How well do first-principles methods describe C3H6O2 (Pnma)?

Volume
- calculated, r2SCAN+rVV10: 8.1 Å³/atom
- expt.: 8.74 Å³/atom (110 K, diffraction)